Simulation summary

Formula & Space group & Case & Theory & Remark & Result & experimental value \\
\hline
ZrHf₂Ru₃ intermetallic & P4/mmm, No. 123 & - & optB88-vdW & - & electronic density of states near the Fermi level (within about 0.2 eV) 0.273 states/eV per atom & - \\
Rb2MgCl4 & I4/mmm & - & r²SCAN+D3(BJ)-ATM & - & E_form -2.30 eV per atom & - \\
yttrium carbide YC₂ & C2/m, No. 12 & - & r²SCAN+SOC & - & electronic density of states near the Fermi level (within about 0.2 eV) 0.095 states/eV per atom & - \\
cadmium zinc telluride CdZn₂Te₃ & Cmc2₁, No. 36 & - & HSE & - & calculated lowest direct band-gap energy E_dir 1.929 eV & - \\
Mg₃Te₂S & Cc, No. 9 & - & TASK & - & calculated bandgap energy 4.19 eV & - \\
CsCl-type RhIn & Pm-3m & - & r²SCAN & - & unit cell dimension a 3.204 Å; volumetric mass density 10.99 g cm⁻³; mean distance to the closest neighbouring atom 2.775 Å; shortest Rh–neighbor distance in the first coordination shell 2.775 Å; longest Rh–neighbour distance in the first coordination sphere 2.775 Å & a = 3.2 Å (CsCl type (B2)) \\
In₂Al₂AsP₃ & P3m1, No. 156 & - & PET-MAD-S 1.6+D3(BJ) (machine-learned potential) & - & E_form -0.48 eV per atom & - \\
Mg4Ga2AsPN8 & Pm & - & r²SCAN+D4+SOC & - & CBM effective mass 0.28 mₑ & - \\
GeS₂ & P4₂/nmc, No. 137 & - & LDA & - & cell volume per atom 20.8 Å^3/atom & GeS2 (I-42d): volume 22.88 Å³/atom (diffraction) \\
CsIF₆ & R3̄, No. 148 & under biaxial strain of +2% in the (101̄0) plane, other dimensions fixed & r²SCAN & without LO-TO splitting & highest-frequency Γ mode without LO–TO splitting 563 cm⁻¹ & - \\
scandium hafnium boride ScHfB₄ & Immm, No. 71 & - & GGA-PBEsol & - & E_form -1.01 eV per atom & - \\
lead germanide PbGe₁₃ & I4̄m2, No. 119 & - & GFN1-xTB (tight binding) & - & calculated bandgap energy 0.00 eV & - \\
strontium lead telluride SrPb₅Te₆ & C2/m, No. 12 & pressure: 1.5 GPa & PET-OMAD-S (machine-learned potential) & - & lowest zone-centre optic mode frequency (negative when imaginary) 27.78 cm⁻¹ & - \\
indium zirconium fluoride In₂ZrF₆ & C2/m, No. 12 & uniaxially strained by -2% along [100] & AM05 & - & calculated bandgap energy 2.86 eV & - \\
MnRu₄Ga₃ intermetallic & R3̄m, No. 166 & - & SCAN+rVV10 & not the ground state & calculated bandgap energy 0.00 eV & - \\
pyrochlore-type Sc₂Si₂O₇ & - & pressure: 8 GPa & GGA-PBEsol & - & lowest zone-centre optic mode frequency (negative when imaginary) 63.90 cm⁻¹ & - \\
BaPb3Se4 & Cmmm & on the lattice of BaPb3S4 & GGA-PBEsol & - & calculated lowest direct band-gap energy E_dir 0.409 eV & - \\
cubic YOH & F4̄3m, No. 216 & - & HSE & - & E_form -2.42 eV per atom & - \\
CSi₂ & P2/m, No. 10 & - & HSE & - & calculated bandgap energy 0.00 eV & - \\
Sr₂AlIn₃ intermetallic & Cm, No. 8 & - & MACE-MPA-0 (machine-learned potential) & - & E_form -0.41 eV per atom & - \\
zirconium sulfide Zr₂S & P6₃/mmc, No. 194 & - & PET-OMAD-S (machine-learned potential) & - & isotropic shear modulus μ (Hill approximation) 48.04 GPa; VRH Young's modulus 126.0 GPa; second-order elastic constant C11 152.7 GPa; second-order elastic constant C12 73.74 GPa; second-order elastic constant C13 86.66 GPa; second-order elastic constant C33 219.9 GPa & - \\
Y₄SiGeS₂ & I4̄m2, No. 119 & - & LDA & - & cell volume per atom 21.8 Å^3/atom & - \\
Sc₄FeRu₃In₄ intermetallic & Imm2, No. 44 & - & PET-OMat-S (machine-learned potential) & - & cell volume per atom 18.3 Å^3/atom & - \\
hafnium tin platinum selenide HfSnPtSe₆ & R3, No. 146 & biaxially strained by +2.4% in the (0001) plane & r²SCAN+D3(BJ) & - & strain along the (0001) plane normal -2.481 % & - \\
silver mercury tin selenide Ag₂HgSnSe₄ & I4̄2m, No. 121 & - & SG4 & - & cell volume per atom 27.4 Å^3/atom & Ag2HgSnSe4 (Pmn21): volume 27.13 Å³/atom (diffraction) \\
delafossite RhPdO₂ & - & - & PET-OMAD-S (machine-learned potential) & - & cell volume per atom 11.8 Å^3/atom & - \\
NaLuPoTe & P3m1, No. 156 & 3:3 superlattice & GGA-PBEsol & - & E_form -1.10 eV per atom & - \\
In₂Ga₂Te₅Se & Cm, No. 8 & - & r²SCAN+rVV10 & doubtful: it includes the strain energy of another functional's geometry & E_form -0.40 eV per atom & - \\
Zr2Al & I4/mcm & - & MACE-MPA-0 (machine-learned potential) & - & E_form -0.32 eV per atom & - \\
CdZn₄S₄Se & I4̄m2, No. 119 & - & MS2 & doubtful: it includes the strain energy of another functional's geometry & E_form -0.72 eV per atom & - \\
Si₅C & P6̄m2, No. 187 & uniaxially strained by -1% along [11̄00] & GGA-PBEsol & - & electronic density of states near the Fermi level (within about 0.4 eV) 0.157 states/eV per atom; E_strain 0.632 meV atom⁻¹; σ_uniaxial (tensile > 0) -1.288 GPa & - \\
TiOsGa₂ intermetallic & F4̄3m, No. 216 & - & BEEF-vdW & - & cell volume per atom 15.0 Å^3/atom & - \\